First-principles data

AgNCO (space group P21/m) (-1% biaxial strain in the (001) plane) was studied in HSE06+D3, where its computed band gap equals 4.5 eV.
Within PET-OMat-S (machine-learned potential), TaW2MoSi8 (space group Pmmm) is found to have a volume per atom of 14 Å3/atom.
Within rMS-RPBEl, Nb2MnRu (space group Fm-3m) (remark: doubtful) is found to have a DOS within ~0.2 eV of EF of 0.735 states/eV per atom.
ordered Na0.5Li1.5Se (space group P-4m2) (on the lattice of NaLi3S2) was studied in hybrid DFT (HSE06), where its computed band gap equals 3.9 eV.
Within DFT (PBEsol), TiSi4C5 (space group I-4) is found to have a conduction-band effective mass of 0.93 m_0.
Within hybrid DFT (HSE06), Cd2Zn3S2Te3 (space group R3m) (at 1 GPa) is found to have a volume per atom of 27 Å3/atom.
Within hybrid DFT (HSE06), Ba2ScAuO4 (space group P4/mmm) (on the lattice of Ba2ScAgO4) is found to have a computed minimum direct band gap of 3.195 eV.
Within optB88-vdW, SnTiS2Se2 (space group P3m1) (remark: doubtful: the gap is so narrow that the bands may be crossed or inverted) is found to have a computed minimum direct band gap of 0.185 eV.
W2MnS4Se2 (space group P3m1) was studied in hybrid DFT (HSE06) (remark: not the ground state; doubtful: it includes the strain energy of another functional's geometry), where its E_form equals -0.7 eV per atom.
InGaAl4P6 (space group P3m1) (-3% biaxial strain in the (0001) plane, other dimensions held) was studied in SevenNet-l3i5+D3(BJ) (machine-learned potential), where its strain-induced change in total energy equals 25.26 meV/atom and its ⟨σ∥⟩ (tension positive) equals -6.871 GPa.
Within GW (G0W0@PBEsol), Li3BrCl2 (space group Imm2) is found to have a computed band gap of 7.6 eV.
Sc2Ni2Si (space group Immm) (-2.25% biaxial strain in the (001) plane) was studied in hybrid DFT (HSE06) (remark: without LO-TO splitting), where its highest phonon wavenumber at q = 0 (without LO–TO splitting) equals 411 cm⁻¹.
Within DFT (r2SCAN), SrNiBr6 (space group R-3m) (on the lattice of RaNiBr6) is found to have a mean nearest-neighbour distance of 2.532 Å and an average nearest-neighbor distance at the 14-coordinate Sr site of 3.662 Å.
Within DFT (PBEsol), ordered Hf0.5Zr1.5TaN3 (space group P-6m2) is found to have a volume per atom of 11 Å3/atom.
Within DFT (PBEsol), V5NbC2N4 (space group Amm2) is found to have a room-temperature resistivity of 35 μΩ·cm.
Within PBEsol+DMFT, paramontroseite vanadium(IV) oxide (+2% biaxial strain in the (001) plane) is found to have a maximum PM-phase persistent d-shell moment of 0.753 Bohr magnetons, a largest instantaneous d-shell moment m_inst of 1.584 Bohr magnetons and a quasiparticle mass renormalization of 2.250.
BaSrTiTe2Se2 (space group P2_1) was studied in PBE0+SOC (remark: doubtful: the cell and its end members may not have kept one structure), where its energy of mixing ΔE_mix (reference states: BaSrTiSe4 and BaSrTiTe4, both in space group P21/m) equals 5.089 meV/atom.
Within DFT (r2SCAN), LaRu2Si2N (space group I4/mmm) is found to have a lattice constant a of 4.107 Å, a length of lattice vector c of 11.40 Å, a crystal density of 7.100 g/cc and a mean nearest-neighbour distance of 2.131 Å.
Cd3ZnSe2Te2 (space group R3m) was studied in DFT (PBEsol) (remark: without LO-TO splitting), where its highest phonon wavenumber at q = 0 (without LO–TO splitting) equals 192 cm⁻¹.
Within PBEsol+U, yttrium monoaluminate (space group R-3c) is found to have a volume per atom of 10 Å3/atom. In experiments on YAlO3 (P63/mmc), the volume is 12.34 Å³/atom (diffraction).
Within DFT (PBEsol), AgNi2AlO4 (space group I-42m) (remark: doubtful: the cells may differ in a second way, such as a distortion that only some of them made, so their differences needn't come from the stated change; without LO-TO splitting) is found to have a highest phonon wavenumber at q = 0 (without LO–TO splitting) of 710 cm⁻¹.
Sr2Sn (space group Fm-3m) was studied in DFT (PBEsol) (remark: without LO-TO splitting), where its highest phonon wavenumber at q = 0 (without LO–TO splitting) equals 112 cm⁻¹.
V3Fe5 (space group R32) was studied in DFT (r2SCAN) (remark: doubtful; without LO-TO splitting), where its highest phonon wavenumber at q = 0 (without LO–TO splitting) equals 297 cm⁻¹.
HfPdNi (space group I4mm) was studied in PET-OMat-S (machine-learned potential), where its elastic constant C44 equals 51.69 GPa and its isotropic Poisson ratio (VRH) equals 0.365.
Within rev-vdW-DF2, TiRu3Al2 (space group Cmmm) is found to have a DOS within ~0.2 eV of EF of 0.744 states/eV per atom.
Within PET-OMAD-S (machine-learned potential), TiW2C2 (space group Immm) is found to have an E_form of -0.4 eV per atom.
Within MACE-MPA-0 (machine-learned potential), CuNi3In4 (space group Im-3m) is found to have a shear modulus (VRH average) of 27.02 GPa, an E_Hill of 74.78 GPa, an elastic constant C11 of 123.7 GPa, an elastic constant C12 of 99.10 GPa, an elastic constant C44 of 45.43 GPa and an isotropic Poisson ratio (VRH) of 0.384.
Within HSE06+D3(BJ), ordered GaAlTe0.5Se2.5 (space group Cm) is found to have a directionally averaged hole effective mass (harmonic mean) of 0.367 m_0, a highest Γ-point phonon frequency of the simulation cell of 347.9 cm⁻¹ and an energy of mixing ΔE_mix (reference states: GaAlSe3 and GaAlTe3, both in space group Cmc21) of 21.93 meV/atom.
Within hybrid DFT (HSE06), Ni6AlSi (space group P4/mmm) is found to have a magnetization M of 0.4 μ_B/atom.
Within DFT (PBEsol), Pb7SnSe8 (space group Fm-3m) is found to have a volume per atom of 28 Å3/atom.
Within DFT (PBEsol), Co3Ga2Ge (space group Cmmm) is found to have a magnetization M of 0.2 μ_B/atom.
AuCuIn4 (space group P4/mmm) was studied in hybrid DFT (HSE06), where its DOS within ~0.4 eV of EF equals 0.291 states/eV per atom.